| formula | space group | method | result | observed |
|---|---|---|---|---|
| ordered CuGa0.5Al0.5O2 | No. 164 | HSE06 | computed E_g (direct) 3.90 eV | - |
| Cs2RbBiTe3 | No. 62 | HSE06 | computed E_g (direct) 1.80 eV; computed electronic band gap E_g with SOC included 1.20 eV | - |
| vanadium dioxide fluoride | No. 25 | r²SCAN+U | computed E_g (direct) 2.13 eV | - |
| disilicon carbide | No. 138 | HSE06 | computed E_g (direct) 2.31 eV | - |
| AgAu2Ge2Si3P6 | No. 121 | HSE06 | computed E_g (direct) 0.85 eV | - |
| cubic lead hafnium oxide | - | r²SCANh | computed E_g (direct) 3.55 eV; computed electronic band gap E_g with SOC included 3.14 eV; ρ 10.26 g cm⁻³; decomposition energy ΔE_d (compound minus competing phases) 71 meV/atom | PbHfO3 (perovskite, Pbam): band gap = 3.4 eV (optical measurement) |
| Rb2BaPb2UO9 | No. 165 | HSE06 | computed E_g (direct) 2.05 eV; ρ 7.88 g cm⁻³; decomposition energy ΔE_d (compound minus competing phases) 48 meV/atom | - |
| LaHfO2N oxynitride perovskite | - | r2SCAN | computed E_g (direct) 2.33 eV | band gap = 3.35 eV |